Computed values

According to LDA (VWN), cubic spinel cadmium indate (under biaxial strain of -2.4% in the (111) plane) has a calculated E_g (direct) of 1.066 eV.
At the DD-r2SCANH level, YClBr2 (C2/m) (+2.25% biaxial strain in the (001) plane) shows a calculated E_g (direct) of 7.188 eV.
According to GGA-PBEsol, HfTi2GeO8 (#47) has a calculated E_g (direct) of 1.315 eV.
According to rVV10, HOF (#19) (at 2 GPa) has a calculated E_g (direct) of 3.067 eV.
At the HSE level, KAlSeTe (I212121) (on the lattice of AgAlSeTe) shows a calculated E_g (direct) of 3.107 eV.
At the HSE level, InAl4N2P3 (#160) (under biaxial strain of +3% in the (10-10) plane) shows a calculated E_g (direct) of 0.151 eV, a strain energy per atom of 20.51 meV atom⁻¹ and a mean in-plane stress σ_∥ (positive = tensile) of 6.216 GPa.
At the HSE level, Rb3AlH6 (Fm-3m) shows a calculated E_g (direct) of 4.166 eV.
According to HSE06+D3(BJ), IF5 (Cmc21) has a calculated E_g (direct) of 6.661 eV.
At the r2SCAN+SOC level, Cd4MgSTe4 (R3m) shows a calculated E_g (direct) of 0.599 eV.
At the HSE level, InSn3C3N (#6) shows a calculated E_g (direct) of 1.359 eV.
At the GGA-PBEsol level, wurtzite aluminum nitride (#186) (-3.6% biaxial strain in (10-10), no Poisson relaxation) shows a calculated E_g (direct) of 4.624 eV. In the lab, unstrained AlN (P63mc) shows a band gap of 6.02 eV (298 K, direct).
At the LDA (VWN) level, Sr2BiSbO6 (R-3) shows a calculated E_g (direct) of 2.932 eV.
According to PBEsol0, In5GaP5As (#156) (under biaxial strain of +2% in the (11-20) plane) has a calculated E_g (direct) of 1.230 eV.
At the evGW0@r2SCAN level, InAlPAs (Pmm2) (+1.5% uniaxial strain along [001], other dimensions held) shows a calculated E_g (direct) of 1.672 eV.
According to GLLB-SC, cadmium cyanamide (CdCN2) (#122) (under biaxial strain of -0.75% in the (100) plane) has a calculated E_g (direct) of 4.904 eV.
At the rMS-RPBEl level, Hg3Zn3Se4Te2 (Cm) (at 1.5 GPa) (remark: doubtful: the gap is so narrow that the bands may be crossed or inverted) shows a calculated E_g (direct) of 0.137 eV.
According to HSE, BeZnTe2 (#31) (-1.2% strain applied along the [001] axis) has a calculated E_g (direct) of 2.622 eV.
At the GGA-PBEsol level, YGaAl2N4 (P-42m) (on the lattice of InGaAl2N4) shows a calculated E_g (direct) of 2.791 eV.
According to r2SCANh, MgAgAsO4 (#63) has a calculated E_g (direct) of 3.345 eV.
At the WC level, CdIn2SiO6 (#146) (lattice fixed to that of ZnIn2SiO6) shows a calculated E_g (direct) of 1.892 eV.
According to rMGGAC, Ga2B4As3Sb3 (#156) (under biaxial strain of -1% in the (0001) plane) has a calculated E_g (direct) of 0.979 eV.
At the HSE level, scheelite-type hafnium silicate shows a calculated E_g (direct) of 6.886 eV.
According to HLE17, MgZn2O3 (#71) has a calculated E_g (direct) of 1.426 eV. In the lab, MgZn2O3 (alloy, P63mc) shows a band gap of 3.99 eV (film, optical transmission).
At the DD-PBE0 level, K2MgH3F (#71) (under biaxial strain of +2% in the (001) plane) shows a calculated E_g (direct) of 6.724 eV.
According to HSE, RbBe2F5 (#5) ([001], [010] shear strain component = +6.75%) has a calculated E_g (direct) of 9.307 eV, a strain energy per atom of 2.377 meV atom⁻¹ and a shear stress σ_s of 0.756 GPa.
At the HSE level, chalcopyrite copper aluminum diselenide shows a calculated E_g (direct) of 2.298 eV. In the lab, CuAlSe2 (I-42d) shows a band gap of 2.71 eV (chalcopyrite).
At the DD-RSH-CAM level, bismuth sulfoiodide (BiSI) (#11) (lattice fixed to that of BiSBr) shows a calculated E_g (direct) of 2.469 eV. Experiment gives unstrained BiSI (Pnma) a smallest direct gap of 1.63 eV (room-temperature photoluminescence peak).
According to GW (G0W0 from r2SCAN), kesterite CZTSe (#82) (at 6 GPa) has a calculated E_g (direct) of 0.501 eV. Measurements on Cu2ZnSnSe4 (tetragonal (kesterite or stannite), I-4) at ambient pressure find a band gap of 0.93 eV (300 K, spectroscopic ellipsometry).
According to r2SCAN0, Ba2CaTe3 (#164) has a calculated E_g (direct) of 3.779 eV.
At the PBE0 level, MgWS4 (P2/c) (-4.5% biaxial strain in the (100) plane, other dimensions held) shows a calculated E_g (direct) of 1.207 eV.
At the HSE level, KBa2SbO (#123) shows a calculated E_g (direct) of 0.863 eV.
According to GGA-PBEsol, HfSiC2 (#186) (at 5 GPa) has a calculated E_g (direct) of 0.959 eV.